Calculated properties

Hf-V compound HfV4 (C2/m), using the HfNb4 cell parameters; DFT (r2SCAN) (remark: without LO-TO splitting); highest Γ-point phonon frequency: 188 cm^-1
cadmium mercury sulfide CdHg2S3 (Cc); DFT (r2SCAN) (remark: without LO-TO splitting); highest Γ-point phonon frequency: 290 cm^-1
SnCd4SiO8 (F-43m); PET-OMAD-S (machine-learned potential) (remark: without LO-TO splitting); highest Γ-point phonon frequency: 743 cm^-1
In4SbBi3 (P-43m); DFT (r2SCAN) (remark: without LO-TO splitting); highest Γ-point phonon frequency: 158 cm^-1
InGa2Al3Sb6 (P3m1), +1% biaxial strain in the (11-20) plane; DFT (PBEsol) (remark: without LO-TO splitting); highest Γ-point phonon frequency: 314 cm^-1
mercury indium aluminum telluride HgInAlTe4 (I-4); HISS+SOC (remark: without LO-TO splitting); highest Γ-point phonon frequency: 324 cm^-1
scandium zirconium tantalum oxide ScZrTaO6 (P42nm), +2.4% equibiaxial strain in (001); DFT (PBEsol) (remark: without LO-TO splitting); highest Γ-point phonon frequency: 781 cm^-1
Sr-Pt-Zn compound SrPtZn (P63/mmc), using the BaPtZn cell parameters; hybrid DFT (HSE06) (remark: without LO-TO splitting); highest Γ-point phonon frequency: 165 cm^-1
GePb2Te3 (P-3m1); DFT-LDA (remark: without LO-TO splitting); highest Γ-point phonon frequency: 144 cm^-1
Ga3InTe3S (P3m1), +2% equibiaxial strain in (0001); HSE06+D3 (remark: without LO-TO splitting); highest Γ-point phonon frequency: 285 cm^-1
K2H6GeO6 (R-3); DFT (PBEsol) (remark: without LO-TO splitting); highest Γ-point phonon frequency: 3282 cm^-1
TiSnGe2Te2 (P4mm); DFT (PBEsol) (remark: without LO-TO splitting); highest Γ-point phonon frequency: 217 cm^-1
HgSb2Se2Cl2 (C2/m), +1.6% equibiaxial strain in (001); DFT (r2SCAN) (remark: without LO-TO splitting); highest Γ-point phonon frequency: 215 cm^-1
lanthanum copper oxide LaCuO2 (P63/mmc); AM05 (remark: without LO-TO splitting); highest Γ-point phonon frequency: 696 cm^-1; vs experiment: LaCuO2 (3-layer polytype, R-3m): highest zone-centre phonon = 652 cm⁻¹ (powder, Raman)
cesium strontium fluoride Cs2SrF4 (I4/mmm), +1% equibiaxial strain in (001); PET-OMAD-S+D3(BJ) (machine-learned potential) (remark: without LO-TO splitting); highest Γ-point phonon frequency: 363 cm^-1
MgCaAsCl (R-3m), pressure: 6 GPa; PBEsol+D3(BJ) (remark: without LO-TO splitting); highest Γ-point phonon frequency: 324 cm^-1
Pd-Ga compound Pd2Ga3 (P-3m1); HSE03 (remark: without LO-TO splitting); highest Γ-point phonon frequency: 213 cm^-1
TiMo3C2N2 (P-3m1); DFT (PBEsol) (remark: without LO-TO splitting); highest Γ-point phonon frequency: 718 cm^-1
Rb2CdF2Cl2 (I4/mmm); DFT (PBEsol) (remark: without LO-TO splitting); highest Γ-point phonon frequency: 311 cm^-1
InTaO4 (C2/m), +1.5% uniaxial strain along [010]; DFT (PBEsol) (remark: without LO-TO splitting); highest Γ-point phonon frequency: 897 cm^-1; vs experiment: unstrained InTaO4 (P2/c): highest zone-centre phonon = 829 cm⁻¹ (powder, Raman scattering)
Mg-Ca compound Mg3Ca (Pm-3m); PET-OMAD-S (machine-learned potential) (remark: without LO-TO splitting); highest Γ-point phonon frequency: 221 cm^-1
Rb2HOBr (P21/m), under uniaxial strain of +1% in the [001] direction, other dimensions fixed; DFT (r2SCAN) (remark: without LO-TO splitting); highest Γ-point phonon frequency: 3766 cm^-1
Nb-W-Mo compound NbW4Mo (C2/m), ε_[010] = -1.5%, uniaxial; DFT (PBEsol) (remark: without LO-TO splitting); highest Γ-point phonon frequency: 271 cm^-1
Pb2SnSSe2 (P-3m1), +2% biaxial strain in the (10-10) plane; DFT (r2SCAN) (remark: without LO-TO splitting); highest Γ-point phonon frequency: 199 cm^-1
YNaSSe (R3m); HISS (remark: without LO-TO splitting); highest Γ-point phonon frequency: 270 cm^-1
Mg6GeO8 (Fm-3m); DFT (r2SCAN) (remark: without LO-TO splitting); highest Γ-point phonon frequency: 632 cm^-1
AlGa3PAs3 (R3m); GFN1-xTB (tight binding) (remark: without LO-TO splitting); highest Γ-point phonon frequency: 341 cm^-1
Zn-In-Ga compound ZnInGa3 (Cm); PET-OMAD-S (machine-learned potential) (remark: without LO-TO splitting); highest Γ-point phonon frequency: 222 cm^-1
strontium aluminum sulfide SrAl2S4 (I422), +0.8% equibiaxial strain in (110); PBEsol+D3(BJ) (remark: without LO-TO splitting); highest Γ-point phonon frequency: 516 cm^-1
Ti-Pd compound Ti5Pd (Cmmm); hybrid DFT (HSE06) (remark: without LO-TO splitting); highest Γ-point phonon frequency: 289 cm^-1
Zn2Ge2P3Sb (C2), under uniaxial strain of -3.6% in the [010] direction, other dimensions fixed; DFT (PBEsol) (remark: without LO-TO splitting); highest Γ-point phonon frequency: 383 cm^-1
K2BeO2 (I4/mmm); DFT (r2SCAN) (remark: without LO-TO splitting); highest Γ-point phonon frequency: 1466 cm^-1